Within GGA-PBEsol, a sheet of HfPtSe3Te (+0.8% biaxial strain in its plane) is found to have a mean distance to the nearest neighbour of 2.574 Å, a height between the outermost atoms of 3.704 Å, a shortest distance from Se to its first shell of neighbours of 2.517 Å and a longest distance from Se to its first shell of neighbours of 2.736 Å. PbSnO2S (I4mm) was studied in SevenNet-0 (machine-learned potential), where its lowest optical phonon at the zone centre (negative if imaginary) equals -138.2 cm⁻¹. PdAu (R-3m) was studied in GGA-PBEsol (remark: doubtful), where its density of states within about 0.4 eV of the Fermi level equals 0.661 states/eV per atom. Within LDA, TiCrCSi (R3m) is found to have a density of states within about 0.2 eV of the Fermi level of 0.960 states/eV per atom and a mean Fermi velocity of 2.282 10⁵ m/s. Li3FeN2 (Ibam) (uniaxial [010] strain of +2.4%, laterally clamped) was studied in GGA-PBEsol, where its mean distance to the nearest neighbour equals 1.985 Å, its shortest distance from N to its first shell of neighbours equals 1.895 Å and its longest distance from N to its first shell of neighbours equals 2.169 Å. InAl2N3 (Cmc21) (uniaxial strain ε = -0.75% along [001]) was studied in r²SCAN, where its mean electron effective mass equals 0.26 m_e. Within HSE, a sheet of Li4OI2 (isotropic in-plane strain of +2.25%) is found to have a theoretical smallest direct gap of 5.551 eV. 4H-SiC (biaxial ε_∥ = +1.2%, (0001) plane) was studied in GW (G0W0@PBE), where its theoretical band gap equals 3.04 eV. Measurements on unstrained SiC (4H polytype, P63mc) find a band gap of 3.26 eV. AgSn (R-3m) was studied in r2SCAN+D3(BJ) (remark: doubtful: it includes the strain energy of another functional's geometry), where its energy relative to the P3m1 structure equals -60.94 meV/atom. Within LDA, CsKMgSe2 (P-4m2) (under 1.5 GPa pressure) is found to have a mean electron effective mass of 0.31 m_e. Within GGA-PBE, Sr2PbTi3O9 (P4/mmm) is found to have a volume of 12.3 Å³/atom. A sheet of SnSSe (keeping the WSSe lattice) was studied in GGA-PBE, where its density of states within about 0.2 eV of the Fermi level equals 0.636 states/eV per atom. Mg2ZnO3 (P-3m1) (uniaxial strain ε = +0.8% along [1-100]) was studied in LDA, where its mean electron effective mass equals 0.30 m_e. Bi2Te3 (R-3m) was studied in PBE+D3(BJ), where its elastic constant C33 equals 50.65 GPa, its elastic constant C44 equals 35.38 GPa and its Poisson's ratio (Hill average) equals 0.246. In the lab, it shows a C33 of 52 GPa (Brillouin scattering near the c axis) and a C44 of 27.38 GPa (single crystal, 300 K, sound velocity). In3GaN4 (P3m1) (biaxial ε_∥ = +2.4%, (10-10) plane) was studied in GGA-PBE, where its volume equals 15.5 Å³/atom. Mg2SnHgO4 (R3m) was studied in r²SCAN, where its theoretical band gap equals 0.00 eV.